compound & space group & functional & formation energy [eV/atom] & experiment \\
\hline
TmIn$_3$ & Pm$\bar{3}$m, #221 & BEEF-vdW, with its ensemble's spread & -0.33 & - \\
L12 Zr$_3$Al & - & rVV10 & -0.29 & - \\
cubic zirconium nitride & - & HSE06 & -1.85 & formation enthalpy -87 kcal/mol (298 K) \\
Ni$_3$TeO$_6$ (nickel orthotellurate) & R3, #146 & rVV10 & -0.98 & formation enthalpy -1265 kJ/mol, or -1.311 eV/atom (powder, 298 K, transpiration vapour pressure) \\
pyrochlore-type lanthanum zirconate & - & B3LYP & -3.85 & formation enthalpy -4102 kJ/mol (powder, 298 K, high-temperature oxide melt drop solution calorimetry) \\
NaBO$_2$ (sodium metaborate) & R$\bar{3}$c, #167 & PET-OMat (a learned potential that was trained on PBE), at its own relaxed structure and not DFT's & -2.26 & formation enthalpy -976 kJ/mol, or -2.53 eV/atom (trigonal, 298 K) \\
ferroelectric tin thiohypodiphosphate & - & r2SCAN & -0.41 & - \\
GdPt2 & Fd-3m & vdW-DF3-opt2 & -1.11 & formation enthalpy -299.9 kJ/mol (powder, direct synthesis calorimetry) \\
Heusler Ni$_2$NbGa & Fm$\bar{3}$m, #225 & vdW-DF-cx & -0.37 & - \\
NaCrSi2O6 & C2/c & optB86b-vdW & -2.60 & - \\
marcasite FeTe2 & Pnnm & r2SCAN+rVV10, corrected for spin-orbit coupling & -0.10 & formation enthalpy -17.3 kcal/mol, or -0.25 eV/atom (ε, 298 K) \\
Sc$_2$Co & I4/mcm, #140 & PBE+D3 & -0.27 & formation enthalpy -80.09 kJ/mol (powder, direct synthesis calorimetry) \\
FeSO4 & Pnma & optB88-vdW & -1.32 & FeSO4 (phase not stated): formation enthalpy -928.4 kJ/mol (298 K) \\
Na$_2$SrGeS$_4$ & R3c, #161 & r2SCAN+rVV10 & -1.40 & - \\
wurtzite GaN & P63mc & PBE0 & -0.57 & formation enthalpy -130 kJ/mol (a quantity whose measured values have been debated) \\
Cu3N & Pm-3m & r2SCAN+rVV10 & 0.25 & formation enthalpy 17.8 kcal/mol (298 K) \\
NiWO4 & P2/c & BLYP & -1.82 & formation enthalpy -1128 kJ/mol (298 K) \\
AuTeI & P2$_1$/c, #14 & HSE06+D3 & -0.06 & - \\
alpha-copper(I) azide & - & HSE06 & 0.62 & formation enthalpy 281 kJ/mol \\
CeIn3 & Pm-3m & HSEsol & -0.63 & formation enthalpy -47.88 kcal/mol (AuCu3 type, 298 K, DTA) \\
calcite-type cobalt carbonate & - & r2SCAN & -1.38 & formation enthalpy -723 kJ/mol, or -1.5 eV/atom \\
orthorhombic iron disilicide & - & PBEsol & -0.55 & formation enthalpy -18.6 kcal/mol (298 K) \\
tetragonal TlSe & I4/mcm & BLYP & -0.28 & formation enthalpy -61.1 kJ/mol (tetragonal, 298 K) \\
B2 HfRh & - & OFR2 & -0.82 & formation enthalpy -191.6 kJ/mol (experimental value quoted from Topor and Kleppa) \\
Na$_2$CdGe$_2$S$_6$ & Cc, #9 & optB86b-vdW & -0.72 & - \\
cubic Laves phase NbCo$_2$ & - & r2SCAN & -0.07 & formation enthalpy -13.7 kcal/mol (298 K) \\
LuNi$_2$B$_2$C (lutetium nickel borocarbide) & I4/mmm, #139 & r2SCAN & -0.55 & - \\
ScNi & Pm$\bar{3}$m, #221 & RPBE & -0.49 & formation enthalpy -89.3 kJ/mol (give or take 0.024, by direct synthesis calorimetry) \\
rutile germanium dioxide & - & rev-vdW-DF2 & -1.76 & formation enthalpy -580.1 kJ/mol (298.15 K) \\
chalcopyrite silver indium sulfide & - & BLYP & -0.49 & - \\
Nb$_5$Ga$_3$ & I4/mcm, #140 & r2SCAN+D4 & -0.42 & formation enthalpy -212 kJ/mol (powder, high-temperature direct synthesis calorimetry) \\
NbSe$_3$ (niobium triselenide) & P2$_1$/m, #11 & r2SCAN+D4 & -0.80 & - \\